Simulation summary

At the AM05 level, B1 magnesia shows a computed smallest direct gap of 4.63 eV. As measured, it has a band gap of 7.8 eV (direct).
According to r²SCAN, lithium barium fluoride (No. 221) (remark: of the electrons alone, at long wavelengths) has a refractive index n of 1.58 and a n_max − n_min of 0.000. Measurements on it find a refractive index of 1.64 (at 193 nm).
According to optB88-vdW, orthorhombic tungsten telluride has an a of 3.539 Å, a unit cell dimension b of 6.318 Å and a unit-cell edge length c of 14.393 Å. In the lab, WTe2 (Pmn21) shows a = 3.496, b = 6.282, c = 14.073 Å (orthorhombic Td, earlier experimental lattice parameter, on the paper's own axes).
According to PBE0, CsPbI2Br (Pnma) has an a of 9.063 Å, a unit cell dimension b of 11.750 Å and a unit-cell edge length c of 8.723 Å.
At the rev-vdW-DF2 level, CuMnO2 (C2/m) shows a formation energy per atom of -1.33 eV/atom.
According to r2SCAN, at 300 K with vibrations, PbFCl-type barium fluoride chloride has an atomic volume of 23.9 Å3/atom. As measured, BaClF (P4/nmm) has a volume of 23.25 Å³/atom (diffraction).
According to r2SCAN0, fluorite-type strontium chloride (No. 225) has a highest Γ phonon frequency (with NAC) of 231 cm-1 and a wavenumber of the LO mode at the zone centre of 231 cm-1. Measurements on it find a zone-centre LO phonon of 223 cm⁻¹ (fluorite, single crystal, 300 K, infrared reflectivity).
According to r2SCAN+D4, the ytterbium iron oxide YbFe2O4 (No. 166) has a formation energy per atom of -2.29 eV/atom.
At the r2SCAN0 level, the lanthanum copper manganese sulfide La4Cu6MnS10 (No. 2) (on the r2SCAN structure) shows a computed bandgap of 3.41 eV.
At the PBEsol level, Ba6SbB3S12 (No. 14) shows a computed bandgap of 2.39 eV.
At the B3LYP, Reuss's bound, as under hydrostatic pressure level, alpha-lithium iridate shows a bulk modulus B of 115 GPa. Experimentally, Li2IrO3 (C2/m) has a bulk modulus of 106 GPa (single crystal, synchrotron single-crystal XRD to 3.8 GPa).
According to r²SCAN, magnesium silicide (No. 225) has an a of 6.327 Å. In the lab, it shows a = 6.351 Å.
At the PBE level, strontium dicarbide-I shows an atomic volume of 19.3 Å3/atom. Experiment gives it a volume of 19.09 Å³/atom (diffraction).
At the PBEsol level, perovskite yttrium orthoferrite shows a formation energy per atom of -2.49 eV/atom.
At the SCAN level, rhombohedral TiF3 (R-3c) shows an atomic volume of 14.9 Å3/atom. In experiments on it, the volume is 14.53 Å³/atom (diffraction).
At the PBE+U level, cubic perovskite thallium manganese chloride (No. 221) shows an a of 5.105 Å. Measurements on TlMnCl3 (Pm-3m) find a = 5.004 Å (G0, cubic perovskite, 300 K).
According to LDA, Sr2InNbO6 (P21/c) has a computed bandgap of 3.79 eV.
According to HSE06+D3, the Hf-Au compound HfAu (No. 129) has an a of 3.433 Å and a unit-cell edge length c of 6.286 Å. Measurements on it find a = 3.46 Å (TiCu type (B11)).
At the r2SCAN0 level, yttrium dialuminide (No. 227) shows a formation energy per atom of -0.61 eV/atom. In experiments on it, the formation enthalpy is -160 kJ/mol (give or take 0.026, at 298 K, by high-temperature Calvet calorimetry).
At the r²SCAN level, cubic rubidium hexaiodotellurate shows an a of 11.776 Å.
According to PBE, C15 ZrZn2 (Fd-3m) has a longitudinal elastic wave velocity of 5.07 km/s, a transverse speed of sound of 2.91 km/s and a Debye temperature (ΘD) of 375 K. In experiments on ZrZn2 (Fd-3m), the Debye temperature is 327 K (cubic Laves phase, MgCu2 type, polycrystal, calorimetric, at 0 K, zero field).
At the rev-vdW-DF2 level, the cesium gadolinium cadmium selenide CsGdCdSe3 (No. 63) shows an a of 4.291 Å, a unit cell dimension b of 15.808 Å and a unit-cell edge length c of 11.146 Å. Experiment gives it a = 4.278, b = 15.832, c = 11.155 Å (153 K, diffraction, on the paper's own axes).
According to MS2, the zinc molybdenum oxide Zn2Mo3O8 (No. 186) has an a of 5.754 Å and a unit-cell edge length c of 9.918 Å. In the lab, it shows a = 5.776 Å (synchrotron powder diffraction).
At the BLYP level, the barium gallium selenide Ba2GaSe4 (No. 14) shows an a of 13.631 Å, a unit cell dimension b of 6.652 Å, a unit-cell edge length c of 21.753 Å and a β angle of 104.83 degrees. In the lab, Ba2GaSe4 (P21/c) shows a = 13.239, b = 6.431, c = 20.643 Å (single crystal, single-crystal X-ray diffraction, on the paper's own axes).